Calculated properties

Crystal	Space group	Case	Theory	Remark	Result	observed
YTiS3	Pm-3m	-	PBEsol	-	formation energy -1.35 eV/atom	-
Co3NiSi8	I4/mmm	+1.5% uniaxial strain along [110]	GFN1-xTB (tight binding)	-	strain energy Es 1.070 meV per atom; axial stress under uniaxial loading (tensile positive) 1.688 GPa	-
α-quartz BeF2	P3121	-	SevenNet-l3i5 (machine-learned potential)	-	atomic volume 11.5 Å³/atom	volume = 11.21 Å³/atom (100 K, diffraction)
Na₆LiAuS₄	C2/m	-	PBE	-	formation energy -1.04 eV/atom	-
CsScBr₃	P6₃/mmc	-	PBEsol	-	formation energy -1.87 eV/atom	-
LiCaTiH₆	F4̄3m	-	PBE	-	total magnetic moment per atom 0.11 Bohr magnetons per atom	-
In₃GaSe₄	P3m1	(0001)-plane biaxial strain: -3%	HSE06@PBE	-	calculated direct band gap 1.568 eV	-
O3-NaScO2	R-3m	-	PBE	-	atomic volume 12.0 Å³/atom	volume = 11.77 Å³/atom (diffraction)
Ta₂NbN₃	Imm2	(001)-plane biaxial strain: +2.4%	MACE-MPA-0 (machine-learned potential)	-	atomic volume 11.6 Å³/atom	-
SrFe₃Sn₆	Cmcm	-	PBE	-	total magnetic moment per atom 0.34 Bohr magnetons per atom	-
NiAs-type NiTe	P63/mmc	-	PBE	-	atomic volume 18.8 Å³/atom	volume = 18.15 Å³/atom (diffraction)
W₃MoO₁₂	P4	-	SevenNet-0 (machine-learned potential)	without LO-TO splitting	highest-frequency Γ mode without LO–TO splitting 1049 cm-1	-
GePbCSn	Pmm2	-	SevenNet-0 (machine-learned potential)	doubtful: it relaxed to a cell whose proportions differ from the given one's by over 8%	formation energy 0.77 eV/atom	-
MgPbS₂	Pmmn	+1% axial strain in the [100] direction	MACE-MPA-0 (machine-learned potential)	-	atomic volume 22.7 Å³/atom	-
BiSeBr	Pnma	+1.6% [100] uniaxial strain, lateral dimensions fixed	HSE06@PBE	-	calculated band gap Eg 2.13 eV	unstrained BiSeBr (Pnma): optical gap = 1.54 eV (light polarised E perpendicular to c)
In₃Ga₅TeSe₇	Cm	under biaxial strain of +2.4% in the (100) plane, other dimensions fixed	PBE+D3	doubtful: the gap is so narrow that the bands may be crossed or inverted	calculated band gap Eg 0.12 eV	-